Simulation summary

According to MEAM (force field), NiCo₃ (Pm3̄m) (at 1.5 GPa) has an average volume per atom of 11 A^3/atom.
At the r²SCAN level, GaCuGe (F4̄3m) shows an average volume per atom of 16 A^3/atom.
At the PBEsol level, MgK₂GeSe₂S₂ (C2) shows an average volume per atom of 25 A^3/atom.
According to PET-MAD-S 1.6 (machine-learned potential), Ag₂CaSe₂ (P3̄m1) has an average volume per atom of 23 A^3/atom.
According to rigid-ion Morse (force field), MgZnO2 (P-4m2) (at 10 GPa) has an average volume per atom of 11 A^3/atom.
At the r²SCAN level, PtSrO₃ (Imma) (-2% biaxial strain in the (100) plane) shows an average volume per atom of 12 A^3/atom.
At the PBEsol level, Co₂NbZr₂ (Immm) (+1.2% biaxial strain in the (001) plane) shows an average volume per atom of 17 A^3/atom.
According to r²SCAN, V₂CaO₄ (Fd3̄m) has an average volume per atom of 12 A^3/atom. When V2CaO4 (Pnma) is measured, the volume is 10.54 Å³/atom (diffraction).
According to r²SCAN+rVV10, MnO (manganous oxide) (Cmc2₁) (-1% biaxial strain in the (001) plane) has an average volume per atom of 13 A^3/atom. Experiment gives unstrained MnO (Fm-3m) a volume of 10.99 Å³/atom (diffraction).
According to vdW-DF2, SnPtPd₂ (P4/mmm) (-4.5% biaxial strain in the (001) plane) has an average volume per atom of 18 A^3/atom.
According to r²SCAN+D3(BJ)-ATM, Ga₅N₂As₃ (R3m) (at 12 GPa) has an average volume per atom of 16 A^3/atom.
According to LDA, SnIn₄Sb (P4mm) has an average volume per atom of 26 A^3/atom.
At the PBEsol level, Ag₂LaMg (R3̄m) shows an average volume per atom of 23 A^3/atom.
At the rigid-ion Morse (force field) level, gamma-dinickel orthosilicate (+3% biaxial strain in the (111) plane) shows an average volume per atom of 10 A^3/atom. Measurements on unstrained Ni2SiO4 (Fd-3m) find a volume of 9.30 Å³/atom (293 K, diffraction).
At the SevenNet-0 (machine-learned potential) level, Pt₃CoO₆ (Cmmm) (at 2 GPa) (remark: not the ground state) shows an average volume per atom of 12 A^3/atom.
At the r²SCAN level, AuPt₂Mg₃ (P4/mmm) (-1.5% biaxial strain in the (110) plane) shows an average volume per atom of 16 A^3/atom.
According to PBEsol, BiCo₄In₄Sb₃ (P4̄3m) has an average volume per atom of 19 A^3/atom.
At the r²SCAN level, Al₃Ga₃InN₇ (R3m) shows an average volume per atom of 12 A^3/atom.
According to r²SCAN, ZnTa₄C₂P (P6̄m2) has an average volume per atom of 14 A^3/atom.
According to PET-OMat-S (machine-learned potential), Rb2NaLiZn2Se4 (C222) has an average volume per atom of 27 A^3/atom.
According to r²SCAN+rVV10, Pb₃Cu₂Se₂Te₃ (R3m) has an average volume per atom of 26 A^3/atom.
At the HSE06 level, IrB (iridium monoboride) (P6₃/mmc) shows an average volume per atom of 10 A^3/atom.
According to HSE06, NaAg4Cl5 (I4/mmm) (-0.75% uniaxial strain along [001]) has an average volume per atom of 22 A^3/atom.
At the SevenNet-l3i5 (machine-learned potential) level, Rb2AuI (Fm-3m) shows an average volume per atom of 42 A^3/atom.